DFT results

WC predicts that C2Sc2V (space group C2/c) has a ΔHf of -0.64 eV atom⁻¹. MACE-MPA-0+D3(BJ) (machine-learned potential) predicts that Al2Ga3NP4 (space group C2) has a ΔHf of -0.52 eV atom⁻¹. r²SCAN gives Co2NiRu (space group P4/mmm) a ΔHf of 0.09 eV atom⁻¹. r2SCAN+SOC predicts that Cd4S3Se (space group Pmn21) (remark: doubtful: it includes the strain energy of another functional's geometry) has a ΔHf of -0.81 eV atom⁻¹. r²SCAN predicts that CGaHf2 (space group P6_3/mmc) has a ΔHf of -0.87 eV atom⁻¹. rev-vdW-DF2 gives AlMn3Nb2 (space group P6_3/mmc) (remark: doubtful: it includes the strain energy of another functional's geometry) a ΔHf of -0.22 eV atom⁻¹. BLYP gives MoNi2 (space group P6/mmm) (remark: doubtful: it includes the strain energy of another functional's geometry) a ΔHf of -0.02 eV atom⁻¹. SCAN predicts that HNSr (space group Cmcm) (remark: doubtful: it includes the strain energy of another functional's geometry) has a ΔHf of -0.85 eV atom⁻¹. BLYP gives CHf3SiTa (space group Aem2) (remark: doubtful: it includes the strain energy of another functional's geometry) a ΔHf of -0.31 eV atom⁻¹. rVV10 predicts that a sheet of Ga3InSSe3 (space group Pm) (1 layer thick) has a ΔHf of -0.50 eV atom⁻¹. PET-OMAD-S (machine-learned potential) predicts that Cu4Pd3Pt (space group Im-3m) has a ΔHf of -0.11 eV atom⁻¹. r²SCAN predicts that Al2Pd3Zn2 (space group R-3m) has a ΔHf of -0.66 eV atom⁻¹. r²SCAN gives Al2GaN5Sc2 (space group C2/m) a ΔHf of -1.44 eV atom⁻¹. r2SCAN-L gives GaScY (space group Pnma) (remark: doubtful: it includes the strain energy of another functional's geometry) a ΔHf of -0.51 eV atom⁻¹. r2SCAN+rVV10 gives gamma2-Al8Mn5 (space group R3m) (remark: doubtful: it includes the strain energy of another functional's geometry) a ΔHf of -0.18 eV atom⁻¹. In the lab, Al8Mn5 (R3m) shows a formation enthalpy of -40.8 kcal/mol (298 K). r²SCAN predicts that Ba2Sc2Sb2P (space group I4/mmm) has a ΔHf of -1.31 eV atom⁻¹. HSE predicts that CuPS3 (space group C2/m) has a ΔHf of -0.27 eV atom⁻¹. r²SCAN gives PdRh4Ti5 (space group P4/mmm) a ΔHf of -0.74 eV atom⁻¹. PET-OMat-S (machine-learned potential) predicts that a sheet of Ca2HgI4 (space group R-3m) (1 layer thick) (remark: doubtful: it includes the strain energy of another functional's geometry) has a ΔHf of -1.49 eV atom⁻¹. r2SCAN+rVV10 predicts that arsenopyrite-type AsFeSe (remark: doubtful: it includes the strain energy of another functional's geometry) has a ΔHf of -0.24 eV atom⁻¹. GGA-PBEsol gives Al4As3Ga6NP6 (space group C2) a ΔHf of -0.43 eV atom⁻¹. r²SCAN gives RaIrPtSe4O2 (space group C2) a ΔHf of -0.78 eV atom⁻¹. GGA-PBEsol gives Ca2CuPd2 (space group Immm) a ΔHf of -0.54 eV atom⁻¹. r²SCAN gives Au2SbSn2 (space group Cmc2_1) a ΔHf of -0.03 eV atom⁻¹. MACE-MPA-0 (machine-learned potential) gives ordered Sn0.25Si0.75O2 (space group P3m1) a ΔHf of -2.50 eV atom⁻¹. HSE predicts that Ag2F4O2Ru (space group C2/m) (remark: doubtful: it includes the strain energy of another functional's geometry) has a ΔHf of -1.14 eV atom⁻¹. DFT-LDA predicts that Hf2Se8TiZr (space group P2) (remark: doubtful: it includes the strain energy of another functional's geometry) has a ΔHf of -1.32 eV atom⁻¹. r²SCAN predicts that CuS2Sb (space group C2/c) (remark: doubtful: it includes the strain energy of another functional's geometry) has a ΔHf of -0.17 eV atom⁻¹. In the lab, CuS2Sb (Pnma) shows a formation enthalpy of -119 kJ/mol, or -0.308 eV/atom (298 K, EMF). HSE gives Ga7Te10 (space group R32) a ΔHf of -0.43 eV atom⁻¹. Measurements on it find a formation enthalpy of -958 kJ/mol (relying on a tabulated enthalpy of Ga₂Te₃, at 298 K, by the electromotive force method). PET-OMat-S (machine-learned potential) predicts that Fe2P-type GePd2 has a ΔHf of -0.53 eV atom⁻¹. PBEsol+D3(BJ) gives Cu4GeSiTe6 (space group Cm) (remark: doubtful: it includes the strain energy of another functional's geometry) a ΔHf of 0.03 eV atom⁻¹. r²SCAN predicts that AuNbTi (space group P4/nmm) has a ΔHf of -0.32 eV atom⁻¹.